Computed values

[r²SCAN] zinc-blende beryllium telluride, biaxially strained by +2.4% in the (110) plane: volume per atom = 23.6 Å³/atom
[r²SCAN] α-NaFeO2-type SrHfN2, biaxially strained by +2% in the (0001) plane: total energy per atom referenced to zero strain = 13.23 meV atom⁻¹, average in-plane stress (σ_xx + σ_yy)/2 (tensile > 0) = 7.441 GPa
[SevenNet-0 (machine-learned potential)] RbAsS2 [Cc, no. 9]: bulk modulus = 10 GPa
[PBEsol] Ba2SnF8 [C2/m, no. 12] (remark: doubtful): hole effective mass (harmonic mean over directions) = 2.678 mₑ
[PBEsol] rhombohedral lanthanum gallate: ε_∞ (isotropic average) = 5.103, zero-frequency electronic refractive index (directional average) = 2.259, birefringence n_∥ − n_⊥ relative to the optic axis = -0.061
[PBEsol] K3In2Br5 [I4/mmm, no. 139]: θ_D from the mean sound velocity = 146.6 K
[MN12-L] IrRhHgGa [F-43m, no. 216]: calculated electronic band gap = 0.00 eV
[HSE06] Ti2Pt2S7Te [Cm, no. 8]: calculated electronic band gap = 0.56 eV
[Stillinger-Weber (force field)] zinc-blende CdS [F-43m], +1% uniaxial strain along [110]: volume per atom = 25.0 Å³/atom; vs observed: unstrained CdS (F-43m): volume 24.81 Å³/atom (diffraction)
[TM] GeSiC2 [P-4m2, no. 115]: volume per atom = 11.0 Å³/atom
[DD-r²SCANH+SOC] SrBi2S4 [Cmcm, no. 63]: calculated electronic band gap = 0.91 eV
[OFR2] Zn5S4Te [I-4, no. 82]: average electron effective mass = 0.16 mₑ